According to DFT-r2SCAN, Fr$_{3}$La(AsO$_{4}$)$_{2}$ [#164] has a nearest neighbours (As–O) of 1.67 Å, a nearest neighbours (La–O) of 2.40 Å and a nearest neighbours (Fr–O) of 2.94 Å.

According to r2SCAN+U, KLi2MoF6 [C2] has a net magnetic moment of 0.30 μB per atom.

According to DFT-r2SCAN, Na$_{2}$Yb$_{2}$B$_{2}$TeO$_{10}$ [#14] has a quadrupole coupling size (B) of 2.63 MHz, a highest NQR line (B) of 1.35 MHz, a field gradient Vzz (Te) of 15.6 ×10²¹ V/m² and a field gradient's asymmetry (Te) of 0.32.

According to DFT-r2SCAN, BaScMgSn$_{2}$ [#119] has a volume of 30.1 Å³ per atom.

At the r2SCAN shifted to the HSE06 gap level, Ba$_{3}$Rh(BO$_{3}$)$_{3}$ [#148] shows a refractive index at 589 nm (across c) of 1.88 and a refractive index at 589 nm (along c) of 1.97.

At the r2SCAN shifted to the HSE06 gap level, RbBa(BF$_{4}$)F$_{2}$ [#1] shows an onset of direct absorption at 1 per μm of 8.69 eV, a calculated onset above band gap of 0.18 eV, an onset of direct absorption at 10 per μm of 9.86 eV, a direct absorption at 589 nm of 0.00 per μm and an efficiency of an ideal solar cell 0.5 μm thick by direct absorption of 0.0 %.

At the DFT-r2SCAN level, Ag2Sb2S5 [P-1] shows an elastic constant (C11) of 28.8 GPa, an elastic constant (C12) of 25.8 GPa, an elastic constant (C13) of 20.8 GPa, an elastic constant (C22) of 55.8 GPa, an elastic constant (C23) of 28.7 GPa and an elastic constant (C33) of 76.9 GPa.

At the DFT-r2SCAN level, Lu$_{3}$Co$_{11}$B$_{4}$ [#191] shows a site moments (B) of -0.03 μB.

According to DFT-r2SCAN, Zr$_{5}$Sn$_{3}$P [#193] has a volume of 21.2 Å³ per atom.

At the r2SCAN+U+rVV10 level, MoBr$_{2}$Cl$_{2}$ [#12] shows a mean Bader basin volume (Mo) of 13.3 Å³, a mean Bader basin volume (Br) of 31.0 Å³ and a mean Bader basin volume (Cl) of 29.3 Å³.

At the DFT-r2SCAN level, ScNb$_{2}$Ru$_{3}$ [#123] shows a mean Bader charge (Sc) of 1.53 e, a mean Bader charge (Nb) of 1.18 e and a mean Bader charge (Ru) of -1.29 e.

At the DFT-HSE06 level, RbNaHfS3 [C2/c] shows a calculated band gap of 3.11 eV.

According to DFT-r2SCAN, TiCr$_{5}$Ga$_{2}$ [#115] (remark: metallic, and in good metals electrons carry most of the heat) has a bulk over shear modulus of 1.28, a longitudinal sound speed of 5.51 km/s, a transverse sound speed of 3.41 km/s, a mean sound speed of 3.76 km/s, a Debye temperature of 460 K and a minimum lattice thermal conductivity of 1.2 W/(m K).

At the r2SCAN+U level, MnF$_{2}$ [#225] shows a volume of 11.5 Å³ per atom. Experiment gives MnF2 (P42/mnm) a volume of 13.11 Å³/atom (diffraction).

According to DFT-r2SCAN, Y$_{7}$Ir$_{2}$Te$_{2}$ [#44] has a plasma frequency of 1.37 eV, a rms Fermi velocity of 1.82 ×10⁵ m/s, a resistivity times mean free path of 52.3 ×10⁻¹⁶ Ω m², a lowest plasma frequency of 0.81 eV, a highest plasma frequency of 1.96 eV and a resistivity times mean free path along best axis of 28.3 ×10⁻¹⁶ Ω m².

At the r2SCAN+rVV10 level, TlHg2InCl4 [P1] shows a calculated least direct gap of 1.76 eV and a calculated band gap with spin-orbit coupling of 1.40 eV.